Calculated properties

DFT-r2SCAN predicts that TiTaVSi6 (P2) (+2% biaxial strain in the (100) plane) has a largest Si–ligand distance in the first coordination shell of 3.295 angstrom and an out-of-plane strain normal to (100) of -0.572 %. DFT-PBEsol gives InGa₃P₄ (No. 8) (ε_biax = +3.6% in the (100) plane) an a of 12.81 angstrom, a unit-cell edge length b of 4.057 angstrom, a c of 7.047 angstrom, a density ρ of 4.131 g/cm³, an average nearest-neighbor distance of 2.394 angstrom and a shortest P–neighbor distance in the first coordination shell of 2.353 angstrom. DFT-PBEsol predicts that Ba2SeS (P4/mmm) (+2.4% biaxial strain in the (001) plane) has an energy relative to the unstrained structure of 11.31 meV per atom and a mean in-plane stress σ∥ (positive = tensile) of 2.230 GPa. PW91 predicts that CrCuSeTe (No. 156) (remark: doubtful: it includes the strain energy of another functional's geometry) has an E_f of -0.17 eV atom⁻¹. DFT-r2SCAN gives Cd2TiSnO6 (R3) (+1.6% biaxial strain in the (0001) plane, other dimensions held) an average nearest-neighbor distance of 2.049 angstrom, a shortest O–neighbor distance in the first coordination shell of 1.933 angstrom and a largest O–ligand distance in the first coordination shell of 2.426 angstrom. DFT-PBE predicts that Na2S (Pnma) has a volume per atom of 21.7 A^3/atom. In experiments on Na2S (Fm-3m), the volume is 23.39 Å³/atom (diffraction). PET-OMat-S (machine-learned potential) predicts that Ga₂AlAs₃ (No. 9) has a VRH shear modulus G of 39.38 GPa, a Young's modulus E in the Hill approximation of 97.46 GPa, a maximum phonon frequency at Γ (simulation cell) of 340.6 cm-1 and an energy relative to the Imm2 ordering of 0.052 meV per atom. HSE06@PBE gives a sheet of CdSn3O4 (on the lattice of MgSn3O4) a calculated band gap of 2.11 eV. DFT-PBE predicts that a sheet of VSnS2Se2 has a work function of 5.68 eV. CHGNet 0.3.0 (machine-learned potential) gives WC-type MoP a lowest q = 0 optical phonon frequency ν_opt (minus sign if imaginary) of 256.2 cm-1. DFT-PBE predicts that Ti2SiGe3 (Pc) has a volume per atom of 15.8 A^3/atom. PBE+rVV10L gives hexagonal Ni₃N (ε_biax = +1% in the (0001) plane) a volume per atom of 9.9 A^3/atom.